compound; space group; system; theory; remark; result; expt.
cubic germanium(II) selenide; -; -; GGA-PBE; -; mean atomic volume 22.6 Å³/atom; GeSe (Pnma): volume = 22.91 Å³/atom (diffraction)
ZrPt3Se5Te3; P3m1; -; GGA-PBEsol; -; DOS within ~0.4 eV of E_F 0.336 states/eV per atom; -
Zn₇SeTe₆; R3̄m; fixed Cd₇SeTe₆ cell; DFT-LDA; doubtful; DOS within ~0.4 eV of E_F 0.400 states/eV per atom; -
GeSiCSn; P3m1; -1.6% uniaxial strain along [11-20]; GGA-PBE; -; "cell parameter a 3.749 Å; c-axis length 6.253 Å; crystallographic density D_x 5.104 g cm⁻³; mean NN distance 2.114 Å; shortest C–neighbor distance in the first coordination shell 1.918 Å; maximum first-shell bond length around carbon 1.918 Å"; -
Zn₄GeSiO₈; I4̄; +3% strain applied along the [100] axis; GGA-PBEsol; -; mean atomic volume 11.8 Å³/atom; -
HgZnSSe; P3m1; -; HSE06 hybrid DFT; -; calculated band gap 0.82 eV; -
SnHgSeTe; R3m; -; r2SCAN meta-GGA; -; "DOS within ~0.2 eV of E_F 0.412 states/eV per atom; ⟨v_F⟩ 6.743 10⁵ m/s"; -
Co₂IrAl; Immm; -; PET-OMat-S (machine-learned potential); -; "VRH shear modulus G 83.18 GPa; Hill-averaged Young's modulus 217.8 GPa; ν_H 0.309; polycrystalline longitudinal sound velocity 5.201 km/s; transverse acoustic velocity v_T in polycrystalline form 2.734 km/s; elastic Debye temperature θ_D 391.4 K"; -
NbVO₄; Cmmm; +0.75% strain applied along the [001] axis; r2SCAN meta-GGA; -; mean atomic volume 11.0 Å³/atom; -
ZrTiSi₄; Amm2; +1.2% (001) biaxial strain; SevenNet-0 (machine-learned potential); -; "ΔE vs. the undeformed cell 2.995 meV per atom; average in-plane stress (tensile positive) 2.498 GPa"; -
NiAl₂; P2₁/m; +3.38% shear, axes [100] and [010]; GGA-PBE; -; "DOS within ~0.2 eV of E_F 0.444 states/eV per atom; ΔE vs. the undeformed cell 0.919 meV per atom; shear stress 0.701 GPa"; -
kappa-aluminium oxide; -; -2% (001) biaxial strain; r2SCAN meta-GGA; -; calculated band gap 6.22 eV; unstrained Al2O3 (α (sapphire), R-3c): band gap = 8.8 eV
MgAg₂Cd; Fm3̄m; -; GGA-PBEsol; -; "elastic stiffness c44 58.34 GPa; ν_H 0.369"; -
alabandite (manganese monosulfide); -; +1.2% (001) biaxial strain; rev-vdW-DF2; not the ground state; magnetic moment per atom 2.16 μB per atom; -
Hf2N; P42/mnm; at 16 GPa; GGA-PBEsol; -; calculated band gap 0.00 eV; -
LaYSc₂O₆; P4/mmm; -; GGA-PBE; -; calculated band gap 2.53 eV; -
C15 CaAl₂; -; 2 GPa; r2SCAN meta-GGA; -; DOS within ~0.2 eV of E_F 0.420 states/eV per atom; -
Mg₅S₃Se₂; I4̄m2; -; PET-OMAD-S (machine-learned potential); -; compression modulus 52 GPa; -
MgZn₃O₄; Cm; -; BLYP; -; mean atomic volume 12.7 Å³/atom; -
Ga₆PAs₅; P3m1; fixed Al₆PAs₅ cell; r2SCAN meta-GGA; -; electron band mass 0.07 m_0; -
NiAgCuAl; F4̄3m; -; r²SCAN+rVV10; doubtful: it includes the strain energy of another functional's geometry; E_form -0.04 eV per atom; -
SrGeO₂; -; 2D form; GGA-PBE; -; "mean NN distance 2.021 Å; separation of the outermost nuclei along the surface normal 2.619 Å; cell parameter a 4.877 Å; lattice parameter b 5.020 Å; average distance from the Sr site to its 3 nearest neighbors 2.494 Å"; -
Pb₂TiSnO₆; Pmm2; -; LDA+U; -; calculated band gap 1.93 eV; -
In₃PAs₂; Cmc2₁; -; r2SCAN meta-GGA; -; "crystallographic density D_x 5.280 g cm⁻³; mean NN distance 2.587 Å; cell parameter a 12.79 Å; lattice parameter b 7.382 Å; c-axis length 7.001 Å; average distance from the In site to its 4 nearest neighbors 2.616 Å"; -
InGaY₂N₄; P4̄2m; -; PET-OMAD-S+D3(BJ) (machine-learned potential); -; mean atomic volume 15.2 Å³/atom; -
Sc2In3AlN6; Amm2; +3% uniaxial strain along [010]; PET-MAD-S 1.6 (machine-learned potential); -; "ΔE vs. the undeformed cell 7.118 meV per atom; uniaxial stress (tension positive) 6.229 GPa"; -
Fe3CoNi2; C2/m; +1% uniaxial strain along [001]; EAM (force field); -; "ΔE vs. the undeformed cell 0.268 meV per atom; uniaxial stress (tension positive) 0.720 GPa"; -
SnZr2WS8; P3m1; -; rev-vdW-DF2; -; mean atomic volume 21.2 Å³/atom; -
GaInBi₂; P3m1; -; GGA-PBE; doubtful; DOS within ~0.2 eV of E_F 0.098 states/eV per atom; -
CsKAgInCl₆; P4₂/mmc; -; GGA-PBEsol; -; mean atomic volume 27.8 Å³/atom; -
Zr2CrB2; P4/mbm; +3% biaxial strain in the (001) plane; r2SCAN meta-GGA; not the ground state; magnetic moment per atom 0.34 μB per atom; -
VWC; Pmn2₁; -1.6% strain applied along the [100] axis; GGA-PBE; -; "cell parameter a 2.912 Å; lattice parameter b 5.186 Å; c-axis length 4.643 Å; crystallographic density D_x 11.69 g cm⁻³; mean NN distance 2.037 Å; shortest V–neighbor distance in the first coordination shell 2.003 Å"; -